Crystal & Space group & Case & experimental value & Functional & Remark & Result \\
\hline
La$_{3}$Ir$_{4}$P$_{4}$ & Immm, no. 71 & Pt$_{Ir}$ center (4-fold site), 1/12 substitution & - & DFT-HSE06 & - & average DOS within approximately ±0.4 eV of the Fermi level 0.246 states/eV per atom \\
Sc$_{3}$In$_{2}$Te$_{6}$ (010) & C2/m, no. 12 & 12.3 Å thick layer & - & DFT (LDA) & - & work function 5.10 eV \\
Pb2SeTe & R3m & (11-20) surface, 6.5 Å film & bulk PbSe0.5Te0.5 (alloy, Fm-3m): band gap = 0.3 eV (300 K, optical gap) & SOGGA & - & calculated energy gap 0.83 eV \\
Mn$_{2}$Fe$_{4}$GeGa & Amm2, no. 38 & - & - & optB88-vdW & doubtful: it includes the strain energy of another functional's geometry & ΔE$_{f}$ -0.06 eV per atom \\
wolframite-type gallium tantalate & - & Co$_{Ga}$ center, 1/4 substitution & undoped GaTaO4 (P2/c): band gap = 4.61 eV (powder, diffuse reflectance) & DFT-PBEsol & - & calculated maximum bandgap in the neighbourhood of the Fermi energy 1.003 eV; calculated gap between the highest occupied and lowest unoccupied levels 1.003 eV \\
K$_{3}$ScTa$_{2}$O$_{9}$ & P$\bar{3}$m1, no. 164 & W$_{Ta}$ center, 1/6 substitution & - & optB88-vdW & doubtful: it includes the strain energy of another functional's geometry & ΔE$_{sub}$ 0.39 eV \\
Hf$_{2}$ZrIrN (110) & Cmcm, no. 63 & 9.3 Å thick layer & - & DFT-HSE06 & - & calculated energy gap 0.00 eV \\
Sr$_{2}$CN$_{2}$ClBr & Cm, no. 8 & - & - & r2SCAN+D4 & - & ΔE$_{f}$ -1.80 eV per atom \\
Sr3ZnIn & Cmcm & - & - & rev-vdW-DF2 & - & calculated energy gap 0.00 eV \\
Sr$_{2}$Sc$_{2}$Bi$_{2}$S (100) & I4/mmm, no. 139 & 9.7 Å thick layer & - & HISS & doubtful: it includes the strain energy of another functional's geometry & surface energy γ 0.59 J/m² \\
Al$_{2}$Ge$_{2}$O$_{7}$ & P2$_{1}$/m, no. 11 & In$_{Ge}$ center (site 1 of 2), 1/8 substitution & - & DFT-HSE06 & - & calculated maximum bandgap in the neighbourhood of the Fermi energy 2.639 eV; calculated gap between the highest occupied and lowest unoccupied levels 2.639 eV; net spin magnetisation per cell 1 μ_B; max. atomic spin moment m$_{s}$ 0.449 μ_B \\
Na$_{3}$VBr$_{6}$ & C2, no. 5 & neutral Va$_{Na}$ center (site 2 of 3), 30-atom supercell, elemental reference states & - & DFT-PBEsol & - & defect formation energy 2.82 eV \\
Ag$_{3}$Cu$_{3}$P$_{2}$S$_{8}$ & P1, no. 1 & Zn$_{Cu}$ center (site 2 of 3), 1/6 substitution & - & r2SCAN+rVV10 & doubtful: it includes the strain energy of another functional's geometry & ΔE$_{sub}$ 0.39 eV \\
MgGaAlSeS$_{2}$Te & P1, no. 1 & - & - & PET-OMat-S (machine-learned potential) & - & incompressibility 35 GPa \\
NbPtAg$_{3}$Pd & Pm, no. 6 & - & - & DFT-r2SCAN & - & calculated energy gap 0.00 eV \\
PtAg2Cu3 & R3m & - & - & DFT-r2SCAN & - & average DOS within approximately ±0.2 eV of the Fermi level 0.324 states/eV per atom \\